DFT results

Th4AuSe3 (No. 139) / Boltzmann equation in r2SCAN+rVV10 / r2SCAN BTE coherent share of κ_lat at 300 K: 0.38 % / ⟨Γ/ω⟩ (phonon BTE, r2SCAN, 300 K): 0.58 %
Nb3AsTe3 (P63/m) / r2SCAN meta-GGA / mass per unit volume: 7.16 g cm⁻³ / formation energy with respect to competing phases: -13 meV atom⁻¹ / cohesive energy (E_coh): 4.78 eV per atom / electronic density of states at the Fermi level N(EF): 0.35 per eV per atom
Be3N2 (Ia-3) / r2SCAN+rVV10 / bulk modulus: 228 GPa
sulvanite-type TaCu3Se4 (No. 215) / r2SCAN meta-GGA / lattice contribution to the thermal conductivity at 300 K, maximized over direction (Boltzmann equation, r2SCAN functional): 5.66 W m⁻¹ K⁻¹
YAu2Zn3 (P6/mmm), element: Zn / r2SCAN, harmonic / single-axis r.m.s. atomic displacement √⟨u²⟩ of Zn at T = 298 K (r2SCAN meta-GGA): 0.131 Å
Heusler Rh2MnGe (Fm-3m) / r2SCAN meta-GGA / maximum local magnetic moment: 3.88 μB / magnetization: 1.06 T / absolute DOS spin polarization at EF: 85 % / energy gain of the FM state over the most stable alternative spin configuration: 152 meV per magnetic atom [measured: saturation moment per atom = 1.16 μB (L2_1 Heusler)]
KTaO(P2O7) (P21/c) / an optimally tuned hybrid with spin-orbit coupling / calculated energy gap: 7.62 eV
Nb5Al2C3 (R-3m) / r2SCAN meta-GGA / mass per unit volume: 6.63 g cm⁻³ / formation energy with respect to competing phases: 1 meV atom⁻¹ / cohesive energy (E_coh): 6.84 eV per atom / electronic density of states at the Fermi level N(EF): 0.29 per eV per atom
K2ZrTe3 (P21/c) / r2SCAN meta-GGA / calculated direct band gap: 0.54 eV
AlCdSbTe (No. 31) / HSEsol / net magnetic moment μ: 0.00 μ_B/atom
Sn2Pd2Ac (No. 70) / r2SCAN meta-GGA / net magnetic moment μ: 0.00 μ_B/atom
La4Bi2Te (I4/mmm) / r2SCAN+rVV10 / cell volume per atom: 34.6 Å3/atom
(111)-oriented beta′-AgMg surface / r2SCAN meta-GGA / surface energy: 1.08 J/m2
(110)-oriented Ti5Te4 surface (No. 87) / r2SCAN+rVV10 / surface energy: 0.49 J/m2
TiGaF6 (No. 2) / r2SCAN+U (remark: the magnetic order is undecided) / maximum local magnetic moment: 0.72 μB / magnetization: 0.12 T / energy gain of the FM state over the most stable alternative spin configuration: 0.0 meV per magnetic atom
LaCa3Te4 (No. 221), pH: 7 / a Pourbaix diagram (r2SCAN, with tabulated energies of ions and oxides) / Pourbaix decomposition energy at pH 7 and 1.23 V: 4.10 eV per atom / fraction of non-O, non-H atoms dissolved or released as gas at pH 7 and 1.23 V: 81 % / Pilling–Bedworth ratio for the O-containing solids formed at pH 7 and 1.23 V: 0.3
AlNb4C2 (No. 194) / r2SCAN meta-GGA / G-modulus: 120 GPa / elastic modulus (E): 301 GPa
BiSrLi (No. 62) / r2SCAN meta-GGA / optical dielectric constant calculated with r2SCAN: 9.95
CdHfO3 (Pnma), temperature: 300 / HSE06 hybrid DFT / largest eigenvalue of the κl tensor at 300 K (HSE06 + BTE): 3.69 W m⁻¹ K⁻¹ / average isotopically pure lattice thermal conductivity at 300 K (BTE, HSE06): 3.46 W m⁻¹ K⁻¹ / Γ_4ph/Γ_total of heat-carrying modes (300 K, BTE, HSE06): 21.6 % / phonon MFP at 50% of cumulative κL at 300 K from the HSE06 Boltzmann transport equation: 7.6 nm / HSE06 lattice thermal conductivity in the a direction at 300 K from the phonon BTE: 3.33 W m⁻¹ K⁻¹ / phononic thermal conductivity κph parallel to the crystallographic b axis at 300 K from the BTE at the HSE06 level: 3.69 W m⁻¹ K⁻¹
Nb4BaK3O12 (No. 229) / G0W0 from r2SCAN / G0W0 band narrowing at the Fermi level (r2SCAN starting point): 1 % / occupied band width W_occ (G0W0 starting from r²SCAN): 0.41 eV / G0W0 quasiparticle weight at the Fermi level (r2SCAN starting point): 0.656
Si2ON2 (No. 36) / r2SCAN+rVV10 / cell volume per atom: 11.8 Å3/atom [measured: volume = 11.81 Å³/atom (diffraction)]
CaMnGeO4 (Pnma) / Boltzmann equation in r2SCAN+U (remark: without scattering by spins) / r2SCAN+U Boltzmann-transport phonon thermal conductivity anisotropy factor (highest/lowest direction) at T = 300 K: 1.61 / lattice thermal conductivity along the least conductive direction at 300 K (BTE, r2SCAN+U): 3.91 W m⁻¹ K⁻¹ / average lattice thermal conductivity at 300 K (r2SCAN+U): 5.33 W m⁻¹ K⁻¹
(0001)-oriented Bi2GeS4 surface (No. 160) / r2SCAN+rVV10 / surface energy: 0.17 J/m2
Sc6CAs2 (No. 14) / r2SCAN meta-GGA / maximum local magnetic moment: 0.15 μB / magnetization: 0.11 T / absolute DOS spin polarization at EF: 12 % / energy gain of the FM state over the most stable alternative spin configuration: 9 meV per magnetic atom